DFT results

r2SCAN meta-GGA gives tetragonal ordered Ga0.2Al0.8P0.4As0.6 [I-4m2, tetragonal] (under uniaxial strain of -1.5% in the [110] direction) a static permittivity of 10.3. vdW-DF-cx gives Co4Ni2AlIn5 [I4/mmm] a density of states within about 0.4 eV of the Fermi level of 0.724 states/eV per atom. HSE06 hybrid DFT gives orthorhombic In4NP2Bi [Pmm2, orthorhombic] a calculated band gap of 0.00 eV. LC-ωPBE gives rhombohedral RbAlSe2 [R-3m, rhombohedral] a calculated band gap of 7.45 eV. MACE-MPA-0 (machine-learned potential) gives SnSe2 [Fdd2] a volume of 36.4 Å³/atom. In experiments on SnSe2 (P-3m1), the volume is 25.64 Å³/atom (diffraction). r2SCAN meta-GGA gives rhombohedral Ag2ZrTeO6 [R3, rhombohedral] a lowest optical phonon at the zone centre (negative if imaginary) of 74.31 cm⁻¹. GGA-PBEsol predicts that tetragonal ordered Cs0.5Rb0.5LiTe [P4mm, tetragonal] has a hole mass (harmonic mean over directions) of 0.701 m_e, a shear modulus (Hill average) of 10.09 GPa, a Young's modulus (Hill average) of 25.50 GPa, an elastic constant C11 of 35.90 GPa and an elastic constant C12 of 8.50 GPa. GGA-PBEsol predicts that cubic ZnTiIrGa [F-43m, cubic] has an energy of formation of -0.52 eV/atom. r²SCAN+SOC predicts that BeCu2SnS4 [I-4] has a volume of 18.4 Å³/atom. sX-LDA gives orthorhombic Rb3InP2 [Ibam, orthorhombic] (constrained to the K3InP2 lattice) a calculated band gap of 1.03 eV. r2SCAN meta-GGA gives Lu2Sc3In2N7 [R3m] (remark: without LO-TO splitting) a top optical phonon of 635 cm-1. GGA-PBEsol predicts that orthorhombic AgAuSn8 [C222, orthorhombic] has a volume of 24.9 Å³/atom. GGA-PBEsol predicts that In4Ga2P3As3 [P3m1] has an elastic constant C44 of 28.45 GPa, a Poisson's ratio (Hill average) of 0.285, a Vickers hardness (empirical estimate) of 4.825 GPa, a longitudinal speed of sound in a polycrystal of 4.573 km/s, a transverse speed of sound in a polycrystal of 2.507 km/s and an elastic Debye temperature of 284.8 K. r2SCAN meta-GGA predicts that MgZnTe2 [Pmc21] has a lowest optical phonon at the zone centre (negative if imaginary) of 39.72 cm⁻¹, a mean electronic relative permittivity of 6.168 and a long-wavelength refractive index (mean over directions) of 2.483. r²SCAN+D3(BJ) gives rhombohedral COSe [R3m, rhombohedral] (constrained to the COS lattice) (remark: without LO-TO splitting) a top optical phonon of 2015 cm-1. r2SCAN meta-GGA predicts that rhombohedral ordered In0.375Ga0.625Sb [R3m, rhombohedral] (remark: without LO-TO splitting) has a top optical phonon of 216 cm-1. PET-MAD-S 1.6 (machine-learned potential) gives hcp Hf [P63/mmc, hexagonal] (remark: without LO-TO splitting) a top optical phonon of 110 cm-1. HSE06 hybrid DFT gives monoclinic PbCd3Se2S2 [C2, monoclinic] a calculated band gap of 2.21 eV. r2SCAN meta-GGA predicts that diamond (C) (sheared by +3.38% between the [001] and [110] axes) has a lowest optical phonon at the zone centre (negative if imaginary) of 1277 cm⁻¹, a mean electronic relative permittivity of 5.800 and a long-wavelength refractive index (mean over directions) of 2.408. As measured, unstrained C (diamond, Fd-3m) has an electronic permittivity of 5.66 (square of refractive index) and a refractive index of 2.417 (average index). DFT-LDA gives orthorhombic TaW2MoAs4 [Amm2, orthorhombic] a calculated band gap of 0.00 eV. GW (G0W0@PBEsol) predicts that tetragonal BAl4Sb5 [I-4, tetragonal] has a calculated smallest direct gap of 1.931 eV. mBEEF predicts that orthorhombic Ca2MgPd2 [Immm, orthorhombic] has a volume of 23.1 Å³/atom. optB86b-vdW+SOC gives tetragonal Mn2PtGe [P4/mmm, tetragonal] (ε = -3.6% along [100], all other strain components zero) a net moment of 1.43 μB/atom. LAK gives rhombohedral SnCd3SSe3 [R3m, rhombohedral] (under 0.5 GPa) a density of states within about 0.2 eV of the Fermi level of 0.081 states/eV per atom. rVV10 predicts that trigonal Zr2PtS6 [P-3m1, trigonal] (under uniaxial strain of +3% in the [1-100] direction) (remark: without LO-TO splitting) has a top optical phonon of 329 cm-1. GGA-PBEsol gives monoclinic Nb4Ni [C2/m, monoclinic] an elastic Debye temperature of 336.9 K. DD-r²SCANH predicts that orthorhombic GaAl2N3 [Imm2, orthorhombic] (biaxially strained by +1% in the (001) plane) has a calculated smallest direct gap of 5.241 eV. In experiments on GaAl2N3 (alloy, P63mc), the band gap is 4.87 eV (film, optical transmittance and reflectance). SevenNet-l3i5 (machine-learned potential) predicts that hexagonal Ru2Co [P63/mmc, hexagonal] has a lowest optical phonon at the zone centre (negative if imaginary) of -39.69 cm⁻¹. PET-MAD-S 1.6 (machine-learned potential) predicts that orthorhombic ordered BaZn2Al0.5Ga0.5Ge [Amm2, orthorhombic] (constrained to the Ba2Zn4AlGaSn2 lattice) has a lowest optical phonon at the zone centre (negative if imaginary) of 37.34 cm⁻¹. GGA-PBEsol predicts that Ni6In5Sn [R32] has a density of states within about 0.4 eV of the Fermi level of 0.545 states/eV per atom, a highest zone-centre vibration of the computed cell of 233.6 cm⁻¹ and an energy of mixing from NiSn and NiIn in the P63/mmc structure of -2.852 meV/atom. HSE06 hybrid DFT gives Zr2PtAu [P4/mmm] a calculated band gap of 0.00 eV. r2SCAN meta-GGA predicts that tetragonal YNbO4 [I41/a] (+1.5% uniaxial strain along [001]) has a static permittivity of 18.1.